First-principles data

With r2SCAN+U, with HSE06's ε∞, we obtain for V2CrAlO8 [P-1] a static dielectric constant of 24.
Calculations on Mg2Si5O12 [Ima2] with r2SCAN yield a static dielectric constant of 4.
Calculations on TeSe2 [R-3m] with HSE06+D3 yield a static dielectric constant of 318.
With r2SCANh, we obtain for MoTiZnO6 [P3] a static dielectric constant of 26.
With r2SCANh, we obtain for Ga2GeS [I-42d] a static dielectric constant of 14.
Calculations on InSb2Se4Cl [C2/m] with r2SCAN yield a static dielectric constant of 38.
Calculations on rhombohedral LaGaO3 [R-3c] with r2SCANh yield a static dielectric constant of 29. Experiment gives LaGaO3 (Pnma) a static permittivity of 27 (by microwave measurement, on a polycrystal).
Calculations on WLu2O6 [P2/c] with r2SCANh yield a static dielectric constant of 20.
Calculations on LiGe3N4 [Pbca] with r2SCAN+rVV10 yield a static dielectric constant of 10.
Calculations on Ti5Cr4GeO18 [P1] with r2SCAN+U, with HSE06's ε∞ yield a static dielectric constant of 23.
Calculations on TaHf2RbO7 [Pnma] with r2SCANh yield a static dielectric constant of 14.
With r2SCAN+U, with HSE06's ε∞, we obtain for WNiO4 [P-1] a static dielectric constant of 15. As measured, WNiO4 (P2/c) has a static permittivity of 13.6 (298 K, epsilon22 component, 5-500 kHz).
Calculations on Zn3BeS4 [R3m] with r2SCANh yield a static dielectric constant of 8.
With HSE06, we obtain for Al2BeMgSrN4 [P2/m] a static dielectric constant of 15.
Calculations on LuPr2CsI2O12 [R-3] with r2SCAN0 yield a static dielectric constant of 8.
Calculations on MnSb2S4 [R-3m] with r2SCAN+rVV10, with PBEsol+U's ε∞ yield a static dielectric constant of 66.
With HSE06, we obtain for TiZr3Pb4O12 [Pm] a static dielectric constant of 64. Experiment gives PbZr0.75Ti0.25O3 (alloy) a static permittivity of 380 (ceramic, doped with 1 mol% Nb2O5).
With r2SCAN, with HSE06's ε∞, we obtain for Ta2AlO6 [P42/mnm] a static dielectric constant of 25.
Calculations on KSiAsTe [Pca21] with r2SCAN yield a static dielectric constant of 8.
With r2SCAN+U, with HSE06's ε∞, we obtain for TiFe2O5 [C2/c] a static dielectric constant of 48.
With r2SCAN, we obtain for Ba9Zr8SnO27 [P-31m] a static dielectric constant of 44.
With r2SCAN, we obtain for Al2O3 [Cm] a static dielectric constant of 7. As measured, Al2O3 (R-3c) has a static permittivity of 9.7 (96% alumina ceramic).
Calculations on YTiRuO6 [P21/m] with r2SCAN, with HSE06's ε∞ yield a static dielectric constant of 23.
Calculations on VO2F [Cmc21] with r2SCAN+U yield a static dielectric constant of 27.
Calculations on Ta3Y2SmO12 [C2/c] with r2SCAN yield a static dielectric constant of 19.
With r2SCAN, we obtain for Mg8TiSn7N16 [P1] a static dielectric constant of 10.
With HSEsol, we obtain for SnYKS4 [P-1] a static dielectric constant of 10.
Calculations on Ta3YLa2O12 [C2/c] with r2SCAN yield a static dielectric constant of 25.
Calculations on Ti4Cu3Li2K3O12 [C2/m] with r2SCAN+U yield a static dielectric constant of 22.
With r2SCAN, with HSE06's ε∞, we obtain for Mo5W7Gd8O48 [P1] a static dielectric constant of 6.
With HSE06, we obtain for AlLaN2 [C2/c] a static dielectric constant of 31.
With r2SCAN, we obtain for Ti3HfBa4O12 [R3m] a static dielectric constant of 35.